Calculated properties

cubic perovskite CdHfO₃; r²SCAN (remark: doubtful); near-Fermi-level density of states (DOS, window half-width ≈ 0.2 eV) 0.023 states/eV per atom
BaK₂S₂ [#164]; r2SCAN+D3(BJ) (remark: doubtful); hole effective mass mh* harmonically averaged over directions 2.640 m_e
Cu4PtNi2Al [R-3m]; PBEsol; lattice constant a 4.061 Å; unit cell dimension c 19.96 Å; density ρ 10.38 g/cm3; mean distance to the closest neighbouring atom 2.458 Å; d_min(Pt–first shell) 2.509 Å; first-shell Pt bond distance (max.) 2.531 Å
L12 TaRh₃; MACE-MPA-0 (machine-learned potential); V/N 14.9 Å³/atom [expt.: volume = 14.38 Å³/atom (diffraction)]
Pb₂Pd₃Ga [#166]; PET-MAD-S 1.6 (machine-learned potential); bulk modulus K 101 GPa
HfTa2V4N7 [C2/m]; SevenNet-0 (machine-learned potential); bulk modulus K 273 GPa
LiMgAs [#62]; PBEsol; ΔEf -0.73 eV atom⁻¹
Hg₃Zn₂SeTe₄ [#160], (0001)-plane biaxial strain: -0.5%; Stillinger-Weber (force field); V/N 30.0 Å³/atom
NdRuO3 [Pm-3m], on the lattice of NdCoO3; PBE; mean distance to the closest neighbouring atom 2.052 Å; mean distance between the ruthenium site and the 6 closest atoms 1.895 Å
CdZn₃S₃Se [#160]; Stillinger-Weber (force field); Hill-averaged shear modulus GH 37.03 GPa; Hill-averaged Young's modulus 96.59 GPa; elastic modulus C11 134.6 GPa; elastic modulus C12 58.09 GPa; elastic modulus C13 53.50 GPa; elastic modulus C33 141.0 GPa
AgCuMn₂Sb₂ [#115]; PBEsol; V/N 17.6 Å³/atom
hexagonal-diamond Ge [#194], (10-10)-plane biaxial strain: +2.4%; Tersoff (force field) (remark: without LO-TO splitting); highest-frequency Γ mode without LO–TO splitting 323 cm⁻¹ [expt.: unstrained Ge (4-layer polytype, P63/mmc): highest zone-centre phonon = 299 cm⁻¹ (powder, Raman)]
ordered GeS₀.₅Se₀.₅ [#38]; rev-vdW-DF2; ΔEf -0.28 eV atom⁻¹
Al3NPSb [P3m1], +1.5% uniaxial strain along [11-20]; TPSS; near-Fermi-level density of states (DOS, window half-width ≈ 0.2 eV) 0.239 states/eV per atom; strain energy per atom 0.748 meV/atom; uniaxial stress σ (positive in tension) 1.065 GPa
KLiH₂S₂ [#115], pressurized to 4 GPa; PBEsol (remark: doubtful); hole effective mass mh* harmonically averaged over directions 1.030 m_e
Sb₆SeTe₈ [#8]; vdW-DF-C09 (remark: doubtful: it includes the strain energy of another functional's geometry); ΔEf -0.14 eV atom⁻¹
YTaO4 [Pmn21]; PBEsol; Hill-averaged shear modulus GH 18.16 GPa; Hill-averaged Young's modulus 51.47 GPa; ν (Hill average) 0.417; longitudinal acoustic velocity (polycrystalline average) 5.480 km/s; S-wave velocity of the polycrystalline material 2.065 km/s [expt.: YTaO4 (P2/c): Young's modulus = 182 GPa (film, nanoindentation)]
Ga₃PAs₂ [#156], -3% strain applied along the [1-100] axis; optB88-vdW (remark: doubtful); me* 0.07 m_e
MgPbZr2S6 [Pmm2], -0.5% biaxial strain in the (100) plane; PBEsol; first-shell Zr bond distance (max.) 2.674 Å; strain along the (100) plane normal 0.467 %
SnZrO₃ [#160], (0001)-plane biaxial strain: -1%; PBE+D3(BJ)-ATM; strain energy per atom 2.437 meV/atom; mean biaxial stress (tension positive) -2.669 GPa
Zn7Se2Te5 [R3m]; PBE; lattice constant a 4.289 Å; unit cell dimension c 73.35 Å; density ρ 5.345 g/cm3; mean distance to the closest neighbouring atom 2.592 Å; d_min(Zn–first shell) 2.486 Å; first-shell Zn bond distance (max.) 2.676 Å
HfGeSi₄N₈ [#6]; GFN1-xTB (tight binding); V/N 12.2 Å³/atom
TaPtSe4 [P2/m], at 1 GPa; PBE+D3(BJ); V/N 21.2 Å³/atom
ZnPb₃O₄ [#99], -0.5% strain applied along the [100] axis; PBE+D3(BJ); computed minimum direct band gap 1.756 eV